DFT results

Task: estimate the optB86b-vdW result for HfMoN₂ (P6̄m2).
Answer: electronic DOS in a window of about ±0.2 eV centered on the Fermi energy 0.270 states/eV per atom, avg. Fermi velocity v_F 2.406 10⁵ m/s, unscreened plasma energy averaged over polarisation directions 1.973 eV, Drude plasma frequency for light polarized in the basal plane 2.284 eV, Drude plasma energy ħω_p along the c axis 1.115 eV and directionally averaged resistivity–mean free path product 32.04 10⁻¹⁶ Ω m²

Task: estimate the PBE+D3 result for rock salt LaS.
Answer: electronic DOS in a window of about ±0.2 eV centered on the Fermi energy 0.558 states/eV per atom, avg. Fermi velocity v_F 7.095 10⁵ m/s, unscreened plasma energy averaged over polarisation directions 5.809 eV and directionally averaged resistivity–mean free path product 11.05 10⁻¹⁶ Ω m²

Task: estimate the PBE+rVV10L result for Hf2Au (I4/mmm) (+1.6% biaxial strain in the (001) plane).
Answer: electronic DOS in a window of about ±0.2 eV centered on the Fermi energy 0.404 states/eV per atom, avg. Fermi velocity v_F 4.352 10⁵ m/s, energy difference ΔE with respect to the unstrained lattice 4.466 meV per atom and average in-plane stress (tensile positive) 2.171 GPa

Q: What does DFT-PBEsol give for L12 LiAl₃?
A: The electronic DOS in a window of about ±0.2 eV centered on the Fermi energy is 0.327 states/eV per atom, the avg. Fermi velocity v_F is 11.54 10⁵ m/s, the Voigt–Reuss–Hill shear modulus is 43.44 GPa, the VRH Young's modulus is 107.2 GPa, the c11 is 127.7 GPa and the c12 is 36.92 GPa.

Q: What does revPBE give for Ti₃Ta₃Al₂ (R32)?
A: The electronic DOS in a window of about ±0.2 eV centered on the Fermi energy is 1.386 states/eV per atom.

Q: What does DFT (LDA) give for HfZr₂C₂N (P3m1)?
A: The electronic DOS in a window of about ±0.2 eV centered on the Fermi energy is 0.173 states/eV per atom.

Task: estimate the DFT-PBEsol result for fluorite-type CoSi₂ (under 10 GPa).
Answer: electronic DOS in a window of about ±0.2 eV centered on the Fermi energy 0.321 states/eV per atom, avg. Fermi velocity v_F 7.785 10⁵ m/s, unscreened plasma energy averaged over polarisation directions 6.651 eV and directionally averaged resistivity–mean free path product 8.971 10⁻¹⁶ Ω m²
When CoSi2 (Fm-3m) at ambient pressure is measured, the plasma energy is 5.8 eV (optical).

Task: estimate the WC result for ScP2 (P6/mmm).
Answer: electronic DOS in a window of about ±0.2 eV centered on the Fermi energy 0.481 states/eV per atom and avg. Fermi velocity v_F 8.096 10⁵ m/s

Task: estimate the rev-vdW-DF2 result for rock-salt HfN (Fm-3m).
Answer: electronic DOS in a window of about ±0.2 eV centered on the Fermi energy 0.308 states/eV per atom, avg. Fermi velocity v_F 10.76 10⁵ m/s, unscreened plasma energy averaged over polarisation directions 9.213 eV and directionally averaged resistivity–mean free path product 6.576 10⁻¹⁶ Ω m²
Experiment gives HfN (Fm-3m) a plasma energy of 8.01 eV (film, 295 K, Drude-Lorentz fit to published optical spectra).

Q: What does DFT-PBE give for AuCu3-type YIn3 (Pm-3m)?
A: The electronic DOS in a window of about ±0.2 eV centered on the Fermi energy is 0.449 states/eV per atom and the avg. Fermi velocity v_F is 7.382 10⁵ m/s.

Q: What does DFT-PBEsol give for AlNbCO (P3m1)?
A: The electronic DOS in a window of about ±0.2 eV centered on the Fermi energy is 0.207 states/eV per atom, the avg. Fermi velocity v_F is 3.694 10⁵ m/s, the Voigt–Reuss–Hill shear modulus is 61.69 GPa, the VRH Young's modulus is 163.4 GPa, the c11 is 296.7 GPa and the c12 is 132.0 GPa.

Q: What does DFT-PBEsol give for AlB2-type TiB₂ (biaxial ε_∥ = +2%, (0001) plane)?
A: The electronic DOS in a window of about ±0.2 eV centered on the Fermi energy is 0.125 states/eV per atom, the unscreened plasma energy averaged over polarisation directions is 3.207 eV, the Drude plasma frequency for light polarized in the basal plane is 3.228 eV, the directionally averaged resistivity–mean free path product is 28.09 10⁻¹⁶ Ω m², the basal-plane resistivity scaling figure of merit (ρ_0λ) is 27.82 10⁻¹⁶ Ω m² and the ρ × λ parallel to the c axis is 28.64 10⁻¹⁶ Ω m².

Task: estimate the DFT-r2SCAN result for NiAs-type IrSn (P63/mmc) (+1.6% biaxial strain in the (0001) plane).
Answer: electronic DOS in a window of about ±0.2 eV centered on the Fermi energy 0.408 states/eV per atom, avg. Fermi velocity v_F 7.753 10⁵ m/s, unscreened plasma energy averaged over polarisation directions 6.293 eV, Drude plasma frequency for light polarized in the basal plane 6.799 eV, Drude plasma energy ħω_p along the c axis 5.136 eV and directionally averaged resistivity–mean free path product 11.13 10⁻¹⁶ Ω m²

Task: estimate the DFT-PBEsol result for MoP (P6̄m2) (-0.5% axial strain in the [112̄0] direction).
Answer: electronic DOS in a window of about ±0.2 eV centered on the Fermi energy 0.380 states/eV per atom, avg. Fermi velocity v_F 6.365 10⁵ m/s, unscreened plasma energy averaged over polarisation directions 5.581 eV, directionally averaged resistivity–mean free path product 11.03 10⁻¹⁶ Ω m², energy difference ΔE with respect to the unstrained lattice 0.307 meV per atom and applied uniaxial stress (σ > 0 for tension) -1.467 GPa

Task: estimate the DFT-PBEsol result for Hf₂CP (P3̄m1).
Answer: electronic DOS in a window of about ±0.2 eV centered on the Fermi energy 0.522 states/eV per atom, avg. Fermi velocity v_F 3.405 10⁵ m/s, Voigt–Reuss–Hill shear modulus 80.77 GPa, VRH Young's modulus 211.6 GPa, c11 323.9 GPa and c12 112.6 GPa

Task: estimate the DFT-r2SCAN result for Ni₃CdP (Pm3̄m).
Answer: electronic DOS in a window of about ±0.2 eV centered on the Fermi energy 0.423 states/eV per atom, unscreened plasma energy averaged over polarisation directions 3.727 eV and directionally averaged resistivity–mean free path product 14.93 10⁻¹⁶ Ω m²

Task: estimate the DFT-PBE result for AgAl₃ (Cmmm).
Answer: electronic DOS in a window of about ±0.2 eV centered on the Fermi energy 0.356 states/eV per atom and avg. Fermi velocity v_F 10.85 10⁵ m/s

Task: estimate the DFT-r2SCAN result for AuCuIn₂ (P3̄m1).
Answer: electronic DOS in a window of about ±0.2 eV centered on the Fermi energy 0.417 states/eV per atom, avg. Fermi velocity v_F 10.33 10⁵ m/s, Voigt–Reuss–Hill shear modulus 17.78 GPa, VRH Young's modulus 49.84 GPa, c11 94.55 GPa and c12 80.01 GPa

Task: estimate the optB88-vdW result for rock-salt TiN (Fm-3m) (+2.4% uniaxial strain along [111], other dimensions held).
Answer: electronic DOS in a window of about ±0.2 eV centered on the Fermi energy 0.450 states/eV per atom, avg. Fermi velocity v_F 6.618 10⁵ m/s, unscreened plasma energy averaged over polarisation directions 7.391 eV, Drude plasma frequency for light polarized in the basal plane 7.471 eV, Drude plasma energy ħω_p along the c axis 7.227 eV and directionally averaged resistivity–mean free path product 6.178 10⁻¹⁶ Ω m²
In experiments on unstrained TiN (Fm-3m), the plasma energy is 7 eV.

Q: What does revPBE give for WMoC (I4₁md)?
A: The electronic DOS in a window of about ±0.2 eV centered on the Fermi energy is 0.400 states/eV per atom.

Task: estimate the DFT-PBEsol result for WAs2 (C2/m) (on the lattice of NbAs2).
Answer: electronic DOS in a window of about ±0.2 eV centered on the Fermi energy 0.446 states/eV per atom

Q: What does RPBE give for Li₃Zn₂ (R3̄m)?
A: The electronic DOS in a window of about ±0.2 eV centered on the Fermi energy is 0.337 states/eV per atom, the unscreened plasma energy averaged over polarisation directions is 6.566 eV, the Drude plasma frequency for light polarized in the basal plane is 7.337 eV, the Drude plasma energy ħω_p along the c axis is 4.658 eV, the directionally averaged resistivity–mean free path product is 10.22 10⁻¹⁶ Ω m² and the basal-plane resistivity scaling figure of merit (ρ_0λ) is 8.619 10⁻¹⁶ Ω m².

Q: What does WC give for Li₂MgTl (Fm3̄m)?
A: The electronic DOS in a window of about ±0.2 eV centered on the Fermi energy is 0.308 states/eV per atom and the avg. Fermi velocity v_F is 10.02 10⁵ m/s.

Task: estimate the AM05 result for Zr₂Ag (I4/mmm) ((001) plane strained biaxially by +1.5%, remaining dimensions unchanged).
Answer: electronic DOS in a window of about ±0.2 eV centered on the Fermi energy 0.600 states/eV per atom, avg. Fermi velocity v_F 4.093 10⁵ m/s, energy difference ΔE with respect to the unstrained lattice 5.893 meV per atom and average in-plane stress (tensile positive) 3.220 GPa